When C at an interstitial site in Ti3Ni7 (C2/m) is calculated with r2SCAN, the binding energy of one added C atom is -0.72 eV, the volume that one added C atom takes up is 8.4 Å³ and the change of the cell's net moment with one C atom added is 0.00 μB.

When the (100) facet of AgAuZn2 (Fm-3m) is calculated with r2SCAN, the surface energy is 1.05 J/m².

When TmHI2 (P6_3/mmc) is calculated with HSE06 (remark: 4f levels left out), the calculated band gap is 3.65 eV.

When Nb5Ge3 (I4/mcm) is calculated with r²SCAN, quasi-harmonic to first order, the mean linear thermal expansion at 300 K by r2SCAN is 7.6 10⁻⁶/K, the mean linear thermal expansion from 300 to 1000 K by r2SCAN is 8.1 10⁻⁶/K, the mean Grüneisen parameter at 300 K by r2SCAN is 1.81 and the thermal pressure coefficient at 300 K by r2SCAN is 4.25 MPa/K.

We ran r²SCAN+rVV10 on Na2TeO4 (Pbcn) and found that its density is 4.43 g/cm³, its energy above competing phases is -17 meV/atom and its cohesive energy is 3.92 eV/atom. In the lab, Na2TeO4 (Pbcn) shows a density of 4.28 g/cm³ (orthorhombic, measured density).

We ran r2SCAN on the (013) facet of LiSr2Zn (Amm2) and found that its surface energy is 0.44 J/m².

When chalcopyrite MgSnP2 is calculated with HSE06 with spin-orbit coupling, the calculated band gap is 2.09 eV.

We ran derived from HSE06, and from the study of doping limits (r²SCAN+rVV10, against HSE06's band edges) on KCu2TaSe4 (Ama2) and found that its span between the two doping limits is 1.96 eV.

We ran r²SCAN+rVV10 on Li15Mg4Ge (P4/mmm) and found that its bulk modulus is 21 GPa.

We ran r²SCAN+U on CaMnSnO4 (Pmc2_1) and found that its calculated band gap is 1.44 eV.

We ran r²SCAN+rVV10 on Ca2CdSe3 (P3m1) and found that its volume is 32.6 Å³ per atom.

We ran r²SCAN+rVV10 on InSiS3 (R-3) and found that its calculated band gap is 1.72 eV.

We ran r²SCAN+rVV10 on SrGa2B2O7 (Cmcm) and found that its volume is 11.5 Å³ per atom. As measured, it has a volume of 11.67 Å³/atom (diffraction).

When YSb3S6 (P2_1/m) is calculated with an optimally tuned hybrid with spin-orbit coupling, the calculated band gap is 1.48 eV.

When the (010) facet of Sc2AgSe (Cmcm) is calculated with r2SCAN, the surface energy is 0.51 J/m².

When a neutral vacant O site in tetragonal zircon BiVO4 (I4_1/amd) (O-rich) is calculated with r2SCAN, the defect formation energy is 4.90 eV.

When CaBeO2 (I-42d) is calculated with an optimally tuned hybrid (PBE-based), the calculated excess of the least direct gap over the band gap, by the optimally tuned hybrid is 0.00 eV, the tuned share of exact exchange at short range is 31.1 % and the spread of the Wannier function that it's tuned on is 1.08 Å².

When a neutral vacant O site in Ca4Al2Si2O11 (C2) (O-rich) is calculated with PBE0, the defect formation energy is 5.51 eV.

When Ga16Al16BiAs31 (Fmm2) is calculated with r²SCANh, the volume is 22.9 Å³ per atom.

We ran r2SCAN on Rb8Li8Mg7FeO16 (Cm) and found that its volume is 13.9 Å³ per atom.

We ran r2SCAN on SrMg5Ge2 (Immm) and found that its density is 3.15 g/cm³, its energy above competing phases is 43 meV/atom, its cohesive energy is 2.59 eV/atom and its states at Fermi level is 0.28 per eV per atom.

When Li at an interstitial site in ordered Sn0.125Ge0.875 (P-43m) is calculated with r2SCAN, the binding energy of one added Li atom is 0.00 eV, the voltage for one added Li atom is 0.00 V, the volume that one added Li atom takes up is 14.1 Å³ and the change of the cell's net moment with one Li atom added is 0.00 μB.

We ran r²SCAN+U on CuCdF4 (I4/mcm) and found that its bulk modulus is 104 GPa.

When ordered Ba0.25Ca0.75 (P6_3/mmc) is calculated with r²SCAN+rVV10, the density is 2.23 g/cm³, the energy above competing phases is -5 meV/atom and the cohesive energy is 2.22 eV/atom.